{"compound": "Ba2CuTeO6", "space_group": "P-1", "method": "r²SCAN+U", "modulus of rigidity (G) [GPa]": 45, "E-modulus [GPa]": 117}
{"compound": "Rb2Si2O5", "space_group": "C2/c", "method": "DFT-PBEsol", "modulus of rigidity (G) [GPa]": 12, "E-modulus [GPa]": 32, "observed": "Rb2Si2O5 (amorphous): shear modulus 13.9 GPa"}
{"compound": "KAgS", "space_group": "Pnma", "method": "r²SCAN+rVV10", "modulus of rigidity (G) [GPa]": 6, "E-modulus [GPa]": 17}
{"compound": "Ca2Y6SbSe7", "space_group": "R-3m", "method": "DFT-r2SCAN", "modulus of rigidity (G) [GPa]": 40, "E-modulus [GPa]": 102}
{"compound": "Ta2IrB2", "space_group": "P4/mbm", "method": "DFT-r2SCAN", "modulus of rigidity (G) [GPa]": 172, "E-modulus [GPa]": 435}
{"compound": "FeOF", "space_group": "P-6m2", "method": "r²SCAN+U", "modulus of rigidity (G) [GPa]": 49, "E-modulus [GPa]": 132}
{"compound": "tetragonal HfO2", "method": "DFT-PBEsol", "modulus of rigidity (G) [GPa]": 69, "E-modulus [GPa]": 185, "observed": "HfO2 (P21/c): shear modulus 109.2 GPa (powder, sonic resonance at room temperature); HfO2 (monoclinic, P21/c): Young's modulus 240 GPa (298 K)"}
{"compound": "Cu3Sc2AlO6", "space_group": "P6_3/mcm", "method": "r²SCAN+U", "modulus of rigidity (G) [GPa]": 56, "E-modulus [GPa]": 150}
{"compound": "AuTaO3", "space_group": "C2/m", "method": "DFT-r2SCAN", "modulus of rigidity (G) [GPa]": 31, "E-modulus [GPa]": 82}
{"compound": "BaMg2Zn4", "space_group": "I4/mmm", "method": "DFT-r2SCAN", "modulus of rigidity (G) [GPa]": 15, "E-modulus [GPa]": 40}
{"compound": "Pd5Cu2In2", "space_group": "Cmcm", "method": "DFT-r2SCAN", "modulus of rigidity (G) [GPa]": 51.5, "E-modulus [GPa]": 139}
{"compound": "MoRe3CN", "space_group": "P3m1", "method": "DFT-r2SCAN", "modulus of rigidity (G) [GPa]": 240, "E-modulus [GPa]": 599}
{"compound": "Mn2InO5", "space_group": "Pbam", "method": "r²SCAN+U", "modulus of rigidity (G) [GPa]": 62, "E-modulus [GPa]": 164}
{"compound": "Ti3O5", "space_group": "C2/m", "method": "DFT-r2SCAN", "modulus of rigidity (G) [GPa]": 64, "E-modulus [GPa]": 173}
{"compound": "MoSi2N4", "space_group": "R3m", "method": "DFT-r2SCAN", "modulus of rigidity (G) [GPa]": 69, "E-modulus [GPa]": 170}
{"compound": "Ni2Cr2Ge2O9", "space_group": "P-3c1", "method": "r²SCAN+U", "modulus of rigidity (G) [GPa]": 119, "E-modulus [GPa]": 304}
{"compound": "rock-salt YTe", "space_group": "Fm-3m", "method": "DFT-r2SCAN", "modulus of rigidity (G) [GPa]": 25, "E-modulus [GPa]": 66}
{"compound": "Sr2HgAs2", "space_group": "Cmc2_1", "method": "r²SCAN+rVV10", "modulus of rigidity (G) [GPa]": 26, "E-modulus [GPa]": 65}
{"compound": "Sn3S4", "space_group": "Pm-3m", "method": "DFT-r2SCAN", "modulus of rigidity (G) [GPa]": 26, "E-modulus [GPa]": 70}
{"compound": "Cd2Te3I2Br2", "space_group": "P-3m1", "method": "r²SCAN+D4", "modulus of rigidity (G) [GPa]": 10, "E-modulus [GPa]": 25}
{"compound": "GdCuO3", "space_group": "Pbcm", "method": "DFT-r2SCAN", "modulus of rigidity (G) [GPa]": 65, "E-modulus [GPa]": 169}
{"compound": "MnCN2", "space_group": "R-3m", "method": "DFT-r2SCAN", "modulus of rigidity (G) [GPa]": 32, "E-modulus [GPa]": 88}
{"compound": "BC2P", "space_group": "I-42d", "method": "DFT-r2SCAN", "modulus of rigidity (G) [GPa]": 297, "E-modulus [GPa]": 660}
{"compound": "NaBaCdBi", "space_group": "F-43m", "method": "r²SCAN+rVV10", "modulus of rigidity (G) [GPa]": 11, "E-modulus [GPa]": 28}